Formula & Space group & System & Functional & Remark & Result & expt. \\
\hline
SrPbTi$_2$O$_6$ & P4/mmm, no. 123 & -1% biaxial strain parallel to (001) & PBEsol & - & theoretical direct gap E$_g$,dir 1.939 eV & - \\
ordered Hf$_{0.75}$Zr$_{0.25}$N & C2/m, no. 12 & -1% strain applied along the [001] axis & PET-OMat-S (machine-learned potential) & - & elastic strain energy 1.143 meV/atom; uniaxial stress (tension positive) -3.086 GPa & - \\
PbZnSe$_2$ & P3m1, no. 156 & - & PET-OMAD-S (machine-learned potential) & - & average volume per atom 29.1 Å³ per atom & - \\
SnSi3 & R3m & - & PBE & - & average volume per atom 24.0 Å³ per atom & - \\
InTe & - & sheet, on the lattice of InSe & PBEsol+D3(BJ)+SOC & - & electron affinity χ 3.52 eV & - \\
In$_2$AlAs$_2$Sb & P3m1, no. 156 & - & PBEsol & without LO-TO splitting & highest phonon wavenumber at q = 0 (without LO–TO splitting) 303 cm-1 & - \\
Hf$_2$ZrSiO$_8$ & Pm, no. 6 & in the unit cell of Hf$_2$ZrTiO$_8$ & HSE06 & - & theoretical bandgap energy 5.61 eV & - \\
yttrium monoaluminate & R3m, no. 160 & - & SevenNet-0+D3(BJ) (machine-learned potential) & - & softest optical mode frequency at q = 0 (negative if unstable) -80.77 cm-1 & - \\
W$_2$Mo$_2$S$_7$Se & Pm, no. 6 & -2.4% (001) biaxial strain, out-of-plane dimension fixed & r2SCAN+D3(BJ) & - & direction-averaged hole mass m$_h$ (harmonic mean) 0.822 m₀; elastic strain energy 20.87 meV/atom; avg. in-plane stress (+ = tension) -7.818 GPa & - \\
cadmium metastannate & R32, no. 155 & - & HSE06@PBE & - & theoretical direct gap E$_g$,dir 2.128 eV & CdSnO3 (Pnma): band gap 3.0 eV (powder) \\
CuAu-ordered InGaSb2 & P-4m2 & +2% biaxial strain in the (001) plane & LDA & - & softest optical mode frequency at q = 0 (negative if unstable) 41.88 cm-1 & - \\
Al2InGaTeSe3 & - & sheet, +2% biaxial strain in its plane & LDA & doubtful & ionisation energy 6.01 eV & - \\
GeSc2Te4 & Cmme & - & PBEsol & - & average volume per atom 27.8 Å³ per atom & - \\
Rb$_2$LuAgI$_6$ & Fm-3m, no. 225 & - & PBEsol & - & electron effective mass 0.22 m₀ & - \\
SbFeSe$_3$ & R3, no. 146 & +1.6% uniaxial deformation along [11-20], cell otherwise fixed & PBEsol & - & net magnetization 0.00 Bohr magnetons per atom & - \\
BaSnO2 & R3m & - & PBE & - & theoretical bandgap energy 1.79 eV & - \\
AlGa$_2$N$_3$ & Cc, no. 9 & - & TASK & - & electron effective mass 0.24 m₀ & - \\
In$_5$GaTe$_4$Se$_2$ & - & sheet, isotropic in-plane strain of +1% & PBEsol & - & electron affinity χ 4.09 eV & - \\
α-bismuth triselenide & - & -2% biaxial strain parallel to (0001) & PBE+D3(BJ) & - & average volume per atom 27.7 Å³ per atom & unstrained Bi2Se3 (R-3m): volume 28.38 Å³/atom (diffraction) \\
Hf$_2$VC$_3$ & C2/m, no. 12 & -2% strain applied along the [010] axis & PBE & - & maximum first-shell bond length around vanadium 2.238 Å; avg. transverse strain ε$_T$ 0.422 % & - \\
strontium zirconium oxide & P4/mbm, no. 127 & - & PBE & - & theoretical direct gap E$_g$,dir 3.445 eV & - \\
Pd3V2Sb4 & P63/mmc & - & PBE & - & max. atomic spin moment m$_s$ 0.730 Bohr magnetons & - \\
ordered MgS$_{0.5}$Te$_{0.5}$ & P6$_3$mc, no. 186 & - & PBEsol & - & softest optical mode frequency at q = 0 (negative if unstable) 29.97 cm-1 & - \\
ordered AlP$_{0.5}$Sb$_{0.5}$ & R3m, no. 160 & 8 GPa & HSE06 & - & theoretical bandgap energy 0.76 eV & - \\